Calculated properties

Compound	System	Method	Calculated smallest direct gap [eV]	experiment
chalcopyrite CdGeAs₂	under 2 GPa pressure	HSE12s	0.750	CdGeAs2 (I-42d) at ambient pressure: band gap = 0.57 eV